DFT results

| crystal | space group | system | functional | result | observed |
|---|---|---|---|---|---|
| PbGe2 | P3m1 | - | PW91 | DOS near EF (about ±0.4 eV) 0.312 states/eV per atom | - |
| SbBP2 | P3m1 | at 1.5 GPa | rev-vdW-DF2 | DOS near EF (about ±0.4 eV) 0.283 states/eV per atom | - |
| GeGa4Te7 | P-3m1 | - | vdW-DF | DOS near EF (about ±0.4 eV) 0.478 states/eV per atom | - |
| TaNb2C3 | Cmmm | on the lattice of TaNb2N3 | DFT (PBE) | DOS near EF (about ±0.4 eV) 0.318 states/eV per atom | - |
| WTe2 | Pmn21 | -1.2% biaxial strain in the (001) plane | DFT (LDA) | DOS near EF (about ±0.4 eV) 0.264 states/eV per atom | - |
| Al | Fmmm | - | DFT (PBEsol) | DOS near EF (about ±0.4 eV) 0.390 states/eV per atom; Drude ħω_p (rms average over x, y and z) 9.712 eV; direction-averaged resistivity scaling figure of merit (ρ0λ) 6.947 10⁻¹⁶ Ω m² | Al (Fm-3m): plasma energy 15.2 eV (from fit of measured dielectric function to free-electron model, optical), product of resistivity and mean free path 7.6 10⁻¹⁶ Ω m² (single crystal, by Fuchs' model, residual resistivity against thickness) |
| CuO | - | free-standing 2D crystal | DFT (PBE) | DOS near EF (about ±0.4 eV) 0.453 states/eV per atom | - |
| Ti3MoS2Se6 | P3m1 | - | DFT (PBEsol) | DOS near EF (about ±0.4 eV) 0.339 states/eV per atom | - |
| RbAg4In6 | P-6m2 | at 8 GPa | WC | DOS near EF (about ±0.4 eV) 0.297 states/eV per atom | - |
| LiZr4N4Cl4 | R-3m | +0.75% biaxial strain in the (0001) plane | PBE+D3(BJ) | DOS near EF (about ±0.4 eV) 0.151 states/eV per atom; ΔE vs. the undeformed cell 1.342 meV atom⁻¹; mean in-plane normal stress in the tension-positive convention 1.853 GPa | - |
| Cu2NiSe3 | P-6m2 | - | DFT (r2SCAN) | DOS near EF (about ±0.4 eV) 0.579 states/eV per atom; spin polarization near the Fermi level -40.47 %; largest local magnetic moment (spin contribution) 0.847 Bohr magnetons | - |
| NbWMo2S8 | Pmm2 | - | GFN1-xTB (tight binding) | DOS near EF (about ±0.4 eV) 0.293 states/eV per atom; polycrystalline shear modulus in the Voigt-Reuss-Hill approximation 23.71 GPa; isotropic Young's modulus in the Voigt–Reuss–Hill (VRH) scheme 62.05 GPa | - |
| Ag3CuIn8 | C222 | -2.4% uniaxial strain along [100] | PBE+D3(BJ) | DOS near EF (about ±0.4 eV) 0.366 states/eV per atom | - |
| TaVSi4 | P2 | - | DFT (r2SCAN) | DOS near EF (about ±0.4 eV) 0.356 states/eV per atom | - |
| Fe4AlGaO8 | F-43m | - | DFT (r2SCAN) | DOS near EF (about ±0.4 eV) 0.348 states/eV per atom; spin polarization near the Fermi level -100 %; largest local magnetic moment (spin contribution) 3.921 Bohr magnetons | - |
| Fe3CoPt3Ni5 | Pmm2 | - | DFT (LDA) | DOS near EF (about ±0.4 eV) 0.961 states/eV per atom; spin polarization near the Fermi level -51.05 %; largest local magnetic moment (spin contribution) 2.995 Bohr magnetons | - |